First-principles data

PBEsol gives chalcopyrite AgAlS2 (I-42d) a volume of 20.7 Å³/atom. Measurements on it find a volume of 20.80 Å³/atom (diffraction). PET-OMat-S (machine-learned potential) gives NiHfGe2Si2 (C2, #5) a lowest optical phonon at the zone centre (negative if imaginary) of -37.41 cm⁻¹. r2SCAN predicts that SnTlIn2Ti12 (P-6m2, #187) has a formation energy of -0.19 eV/atom. r2SCAN gives BiSn (Fm-3m, #225) (remark: without LO-TO splitting) a highest zone-center phonon frequency of 68 cm-1. r2SCAN gives Mn2YbSb2 (P-3m1, #164) (remark: 4f moments left out) a largest spin moment on one atom of 4.065 μB. When it is measured, the ordered moment is 3.6 μB (for Mn, give or take 0.1, by neutron diffraction). PET-OMat-S (machine-learned potential) predicts that FeKSe2 (C2/c, #15) ((001) plane strained biaxially by -1.5%) (remark: not the ground state) has an energy relative to the unstrained cell of 1.102 meV/atom and a mean in-plane stress, positive in tension of -0.444 GPa. GFN1-xTB (tight binding) predicts that ordered Zr0.25Ti0.75O2 (Cm, #8) has a hole mass (harmonic mean over directions) of 3.276 m_e. PBEsol+D3(BJ) predicts that ordered In0.5Ga0.5N (Pna21, #33) (remark: doubtful: it includes the strain energy of another functional's geometry) has an energy relative to the P-6m2 structure of -257.9 meV/atom.